Task: estimate the r2SCAN+rVV10 result for tetragonal ScCaGe [P4/nmm, tetragonal].
Answer: mean atomic volume 24.6 A^3/atom

Task: estimate the r2SCAN meta-GGA result for Dion–Jacobson Nb<sub>3</sub>Sr<sub>2</sub>KO<sub>10</sub>.
Answer: mean atomic volume 14.5 A^3/atom

Task: estimate the r2SCAN+rVV10 result for orthorhombic InLiF<sub>4</sub> [Pbcn, orthorhombic].
Answer: mean atomic volume 11.3 A^3/atom
When it is measured, the volume is 11.54 Å³/atom (diffraction).

Q: What does r2SCAN meta-GGA give for rhombohedral Ca<sub>3</sub>CoC<sub>3</sub>N<sub>3</sub> [R-3c, rhombohedral]?
A: The mean atomic volume is 15.3 A^3/atom.

Q: What does r2SCAN+rVV10 give for orthorhombic InMgCl<sub>3</sub> [Pnma, orthorhombic]?
A: The mean atomic volume is 24.2 A^3/atom.

Q: What does r2SCAN meta-GGA give for cubic CaSrBaSeO<sub>6</sub> [F-43m, cubic]?
A: The mean atomic volume is 13.3 A^3/atom.

Q: What does r2SCAN meta-GGA give for hexagonal Pd<sub>2</sub>ThBaP<sub>2</sub> [P6<sub>3</sub>/mmc, hexagonal]?
A: The mean atomic volume is 22.3 A^3/atom.

Task: estimate the r2SCAN+rVV10 result for rhombohedral InTlSe<sub>2</sub> [R3m, rhombohedral].
Answer: mean atomic volume 26.6 A^3/atom
Experimentally, InTlSe2 (I4/mcm) has a volume of 27.90 Å³/atom (diffraction).

Task: estimate the r2SCAN meta-GGA result for tetragonal SnZr<sub>3</sub>O<sub>8</sub> [I-42m, tetragonal].
Answer: mean atomic volume 11.4 A^3/atom

Task: estimate the r2SCAN meta-GGA result for hexagonal SnCuSm<sub>3</sub>S<sub>7</sub> [P6<sub>3</sub>, hexagonal].
Answer: mean atomic volume 22.2 A^3/atom

Task: estimate the r2SCAN meta-GGA result for Sr2MgWO6 [Fm-3m].
Answer: mean atomic volume 12.4 A^3/atom

Q: What does r2SCAN+rVV10 give for tetragonal U<sub>5</sub>K<sub>8</sub>Cs<sub>2</sub>O<sub>20</sub> [I4/m, tetragonal]?
A: The mean atomic volume is 18.1 A^3/atom.

Task: estimate the GGA-PBEsol result for trigonal Sn<sub>2</sub>TaHf<sub>3</sub>B<sub>4</sub> [P3m1, trigonal].
Answer: mean atomic volume 14.0 A^3/atom

Task: estimate the r2SCAN meta-GGA result for VO(PO4) [Pnma].
Answer: mean atomic volume 13.8 A^3/atom
When it is measured, the volume is 11.87 Å³/atom (diffraction).

Q: What does r2SCAN meta-GGA give for CdIn [P4/mmm]?
A: The mean atomic volume is 24.0 A^3/atom.

Q: What does r2SCAN meta-GGA give for orthorhombic ZrCs<sub>2</sub>SeCl<sub>4</sub> [Immm, orthorhombic]?
A: The mean atomic volume is 38.6 A^3/atom.

Q: What does r2SCAN meta-GGA give for hexagonal TaHgS<sub>2</sub> [P-6m2, hexagonal]?
A: The mean atomic volume is 22.6 A^3/atom.

Q: What does r2SCAN meta-GGA give for tetragonal Cs<sub>2</sub>AlBO<sub>8</sub>H<sub>8</sub> [P4/n, tetragonal]?
A: The mean atomic volume is 11.9 A^3/atom.

Task: estimate the r2SCAN+rVV10 result for hexagonal HCl [P6<sub>3</sub>/mcm, hexagonal].
Answer: mean atomic volume 19.0 A^3/atom
Experimentally, HCl (Cmc21) has a volume of 19.77 Å³/atom (diffraction).

Q: What does r2SCAN meta-GGA give for Ba2MgGe2 [P4/mbm]?
A: The mean atomic volume is 31.2 A^3/atom.

Task: estimate the r2SCAN+rVV10 result for triclinic BaSeS [P-1, triclinic].
Answer: mean atomic volume 31.1 A^3/atom

Q: What does r2SCAN+rVV10 give for orthorhombic NiSeO<sub>4</sub> [Cmcm, orthorhombic]?
A: The mean atomic volume is 11.4 A^3/atom.
Experiment gives it a volume of 11.58 Å³/atom (diffraction).

Task: estimate the r2SCAN meta-GGA result for tetragonal ZnAu<sub>2</sub>Pd [P4/mmm, tetragonal].
Answer: mean atomic volume 15.8 A^3/atom

Task: estimate the r2SCAN+rVV10 result for NaNbTe2 [P63/mmc].
Answer: mean atomic volume 25.1 A^3/atom